Computed values

Within DFT-HSE06, CaIn2O4 (calcium indium oxide) (Pnma) is found to have a net magnetic moment of 0.00 μB/atom. Experiment gives Ga2O3 (C2/m) a smallest direct gap of 4.9 eV (β, ARPES) and a density of 5.88 g/cm³ (β, X-ray density). β-Ga2O3 (C2/m) was studied in DFT-HSE06, where its calculated least direct gap equals 4.17 eV and its density equals 5.91 g/cm³. Within r²SCAN+rVV10, a (001) slab of LuNi2Ge2 (lutetium nickel germanide) (I4/mmm) (spin-unpolarized) is found to have a surface energy of 1.74 J/m2. Pd4Au3Zn intermetallic (P4/mmm) was studied in RPBE, where its adsorption energy of H by RPBE equals -0.25 eV, its adsorption energy of S by RPBE equals -0.69 eV and its adsorption energy of H less that of S by RPBE equals 0.44 eV. Within DFT-HSE06, Sc3AlO6 (scandium aluminum oxide) (R-3) is found to have a calculated least direct gap of 6.34 eV. Within PET-MAD, on structures that it relaxed and DFT didn't, the (110) surface of Ta3Ge (P42/n) (remark: on (110), with the saddle 0.34 eV below the gas) is found to have a barrier to splitting gaseous H2 by a learned potential, which relaxed the structures of 0.00 eV. Within r²SCAN+U with independent particles and HSE06's gap, at 589 nm, alpha-MnB2O4 (gap: HSE06, wavelength: 589, thickness: 500) is found to have a refractive index at 589 nm, if that lies below the direct gap of 1.77 and a birefringence at 589 nm, if that lies below the direct gap of 0.021. Zr3V(P2O7)4 (P1) was studied in DFT-r2SCAN, where its formation energy equals -2.73 eV/atom. TiNbN2 (titanium niobium nitride) (Pmmn) was studied in DFT-r2SCAN, where its formation energy equals -1.56 eV/atom. The (102) surface of LaPdSb2 (P4/nmm) was studied in DFT-r2SCAN, where its surface energy equals 0.73 J/m2. Within the study of doping limits (r²SCAN, against HSE06's band edges), SrCaGa4O8 (strontium calcium gallium oxide) (P21/c) is found to have a n-type doping limit below the conduction-band bottom of -0.10 eV. Within r²SCAN+rVV10, Bi3RuO7 (bismuth ruthenium oxide) (C2221) is found to have a net magnetic moment of 0.00 μB/atom. A (001) slab of MnFe2Ge3 (manganese iron germanide) (Cmmm) was studied in DFT-r2SCAN, where its surface energy equals 1.29 J/m2. NiCr2S4 (nickel chromium sulfide) (C2/m) was studied in DFT-r2SCAN, where its volume equals 16.1 Å³/atom. Experiment gives HfSiO4 (I41/amd) a formation enthalpy of -2050 kJ/mol, or -3.542 eV/atom (powder, 298 K, drop solution calorimetry). Within r²SCAN+rVV10, HfSiO4 (I41/amd) is found to have a formation energy of -3.51 eV/atom. 1T-CoTe2 was studied in r²SCAN+rVV10, where its bulk modulus equals 54 GPa.